Calculated properties

crystal & space group & method & theoretical band gap [eV] & experiment \\
\hline
In$_{4}$PN$_{3}$ & P$\bar{4}$3m & HSE06 & 0.00 & - \\
Ga3AlO6 & Cm & HSE06@PBE & 4.20 & Al0.5Ga1.5O3 (alloy, monoclinic beta, C2/m): band gap 5.15 eV (film, XPS energy loss onset) \\